DFT results

crystal & space group & system & functional & remark & result & experimental value \\
\hline
Cd$_{5}$Hg$_{2}$S$_{7}$ & R3m & - & HSE06 & - & calculated smallest direct gap 1.368 eV & - \\
RbTlCu$_{4}$Cl$_{4}$I$_{2}$ & Pm & - & SCAN & - & calculated smallest direct gap 2.472 eV & - \\
ScHfNO$_{2}$ & I2$_{1}$2$_{1}$2$_{1}$ & (001)-plane biaxial strain: -1% & mBJ & - & calculated smallest direct gap 4.037 eV & - \\
Ga$_{5}$Al$_{3}$Te$_{3}$Se$_{5}$ & P3m1 & shear strain of +3.6% between the [11-20] and [1-100] directions & HSE06+D3(BJ) & - & calculated smallest direct gap 1.170 eV & - \\
xenon & P6$_{3}$/mmc & under 8 GPa & HSE06+D3 & - & calculated smallest direct gap 7.976 eV & Xe (solid, Fm-3m) at ambient pressure: band gap 9.3 eV (55 K) \\
strontium hexaboride & Pm-3m & - & revPBE0 & - & calculated smallest direct gap 1.207 eV & band gap 1.0 eV (cubic hexaboride (CaB6 type), 20 K, ARPES) \\
C22H24S2 & P-1 & - & r2SCAN+rVV10 & - & calculated smallest direct gap 2.943 eV & - \\
PbMg$_{2}$Se$_{2}$Te & Immm & - & HSE06 & - & calculated smallest direct gap 1.860 eV & - \\
alpha-PbO2-type SnO2 & Pbcn & - & DSH & - & calculated smallest direct gap 4.011 eV; median energy of the optical transitions 11.93 eV & SnO2 (Pbcn): band gap 3.74 eV (film, optical transmission) \\
Rb$_{3}$KCu$_{2}$P$_{2}$ & Pm & - & PBEsol & - & calculated smallest direct gap 1.065 eV & - \\
o-silicon phosphide & - & - & HSE06+D3(BJ) & - & calculated smallest direct gap 2.009 eV & band gap 1.71 eV \\
indium monoselenide & C2/m & (100)-plane biaxial strain: -0.5% & optB88-vdW & doubtful: the k-points may have missed a band edge, or a crossing of bands & calculated smallest direct gap 1.364 eV & unstrained InSe (hexagonal layered): smallest direct gap 1.4 eV \\